DFT results

At the r2SCAN meta-GGA level, orthorhombic ZnAlAsTe (space group Pmn2_1) shows a bulk modulus of 61 GPa.
At the AMSET without the carriers' screening of phonons (r²SCAN's bands fitted to HSE06's, with spin-orbit coupling) level, rhombohedral SnGeTe2 (space group R3m) (temperature: 300, bands: hse06, carriers: holes, doping: 19) shows a share of polar phonons in the pure crystal's scattering of holes at 300 K of 78 %, a rate at which polar phonons scatter holes in the pure crystal at 300 K of 18.5 per ps, a conductivity with 10¹⁹ holes per cm³ at 300 K by AMSET of 554 S/cm and a Seebeck coefficient with 10¹⁹ holes per cm³ at 300 K by AMSET of 173 μV/K.
At the r²SCAN+rVV10 level, hexagonal VS (space group P6_3/mmc) shows a largest atomic moment of 2.19 μB, a magnetisation of 0.00 T and a lead of parallel spins over the best other order of -364 meV per magnetic atom.
According to HSE06 with spin-orbit coupling, CdSn2GeSe4 (space group R3m) has a calculated band gap of 0.98 eV.
According to HSE06+D3, orthorhombic WMoSe2S2 (space group Pmma) has a calculated least direct gap of 1.64 eV, a density of 7.80 g/cm³ and an energy above competing phases of 11 meV/atom. As measured, WMoSe2S2 (alloy, P63/mmc) has an optical gap of 1.74 eV (nanostructure, UV-Vis absorbance).
According to r2SCAN meta-GGA, orthorhombic Mg5Rh6Tl (space group Immm) has a density of 8.57 g/cm³, an energy above competing phases of 2 meV/atom, a cohesive energy of 4.02 eV/atom and a states at Fermi level of 0.44 per eV per atom.
According to r²SCAN+rVV10, MgAl2B2 (space group P-3m1) has an energy of formation of 0.18 eV per atom.
According to DFT (PBEsol), rhombohedral Cs3B7O12 (space group R3m) has a net moment of 0.00 μB per atom.
According to r2SCAN meta-GGA, a (0001)-oriented rhombohedral Hf6O surface (space group R-3) has a surface energy of 1.83 J/m².
At the r2SCAN meta-GGA level, tetragonal Co2NiPt (space group P4_2/mmc) shows an energy of formation of -0.10 eV per atom.
At the HSE06 hybrid DFT level, tetragonal Pb5MnTi4O15 (space group P4) shows a calculated band gap of 1.33 eV.
According to HSE06 hybrid DFT, orthorhombic Ba2LaAs2Cl (space group Pmmn) has a calculated least direct gap of 0.90 eV, a density of 4.85 g/cm³ and an energy above competing phases of 44 meV/atom.